## GaBP2 (P-4m2), -3% biaxial strain in the (001) plane
PET-MAD-S 1.6 (machine-learned potential) results
volume: 14.9 Å³ per atom

## PbMg₃S₄ (R3m, #160), at 1 gigapascals
GGA-PBE results
volume: 25.3 Å³ per atom

## ordered W₀.₅Mo₀.₅N (Pnnm, #58), -1.6% biaxial strain parallel to (001)
PET-OMat-S (machine-learned potential) results
volume: 9.9 Å³ per atom

## ordered GaP₀.₅Sb₀.₅ (P-4m2, #115)
MACE-MPA-0 (machine-learned potential) results
volume: 25.0 Å³ per atom

## α-BiF₃, initialized in the P-43m phase
SevenNet-0+D3(BJ) (machine-learned potential) results
volume: 11.6 Å³ per atom
observed: volume 12.09 Å³/atom (295 K, diffraction)

## NbWMoS₆ (Cm, #8), +3% biaxial strain parallel to (010)
r²SCAN+D3(BJ) results
volume: 19.2 Å³ per atom

## hexagonal ZnSe
PET-OMat-S (machine-learned potential) results
volume: 23.6 Å³ per atom
observed: volume 22.39 Å³/atom (diffraction)

## BiFeO₃ (P4mm, #99), -1.6% biaxial strain parallel to (001)
rev-vdW-DF2 results
volume: 12.9 Å³ per atom
observed: unstrained BiFeO3 (R3c): volume 12.36 Å³/atom (296 K, diffraction)

## ordered Sn₀.₂₅Si₀.₂₅Ge₀.₅ (Fmm2, #42)
PET-OMAD-S (machine-learned potential) results
volume: 26.2 Å³ per atom

## CoNiB₂ (Amm2, #38), -1.5% biaxial strain parallel to (001)
PET-MAD-S 1.6 (machine-learned potential) results
volume: 7.6 Å³ per atom

## GaVO₄ (Cmmm, #65)
CHGNet 0.3.0 (machine-learned potential) results
volume: 10.3 Å³ per atom

## K₂SeBr₆ (Fm-3m, #225)
SevenNet-l3i5 (machine-learned potential) results
volume: 34.0 Å³ per atom
observed: volume 30.91 Å³/atom (diffraction)